First-principles data

Task: estimate the DFT (PBE) result for elpasolite Rb2KAlF6.
Answer: theoretical Eg (direct) 6.43 eV

Q: What does HSE06 hybrid DFT give for AgInW2O8 (silver indium tungstate) (space group P2/c)?
A: The theoretical Eg (direct) is 3.92 eV, the theoretical energy gap including spin-orbit interaction is 3.77 eV, the mass density is 7.79 g/cm^3 and the formation energy ΔEcp relative to the most competing phases is 7 meV atom⁻¹.
When AgInW2O8 (P2/c) is measured, the band gap is 3.12 eV (nanostructure, UV-vis diffuse reflectance).

Q: What does HSE06 hybrid DFT give for AcThTaO6 (space group Cmc21)?
A: The theoretical Eg (direct) is 4.58 eV.

Task: estimate the HSE06 hybrid DFT result for KLaGeS4 (space group P21).
Answer: theoretical Eg (direct) 3.54 eV
As measured, KLaGeS4 (P21) has a band gap of 3.34 eV.

Q: What does HSE06 hybrid DFT give for GeAs4Te7 (space group C2/m)?
A: The theoretical Eg (direct) is 0.38 eV.

Q: What does HSE06 hybrid DFT give for LiYSe2 (space group R-3m)?
A: The theoretical Eg (direct) is 3.64 eV, the mass density is 4.58 g/cm^3 and the formation energy ΔEcp relative to the most competing phases is -45 meV atom⁻¹.

Q: What does HSE06 hybrid DFT give for Na2CdO2 (space group P21/c)?
A: The theoretical Eg (direct) is 2.06 eV.

Task: estimate the r2SCAN+U result for MnVO3F3 (space group R3).
Answer: theoretical Eg (direct) 2.16 eV

Task: estimate the HSEsol result for Cs2Pt3Se5 (space group R-3m).
Answer: theoretical Eg (direct) 2.09 eV, mass density 6.84 g/cm^3 and formation energy ΔEcp relative to the most competing phases 90 meV atom⁻¹

Task: estimate the r2SCAN+rVV10 result for Li2Cr3V2S8 (space group P-3m1).
Answer: theoretical Eg (direct) 0.53 eV

Task: estimate the r2SCAN+rVV10 result for ordered Ba0.5Sr0.5Cl2 (space group Pmn21).
Answer: theoretical Eg (direct) 5.66 eV

Task: estimate the r2SCAN meta-GGA result for CsScO2 (space group Cmce).
Answer: theoretical Eg (direct) 4.03 eV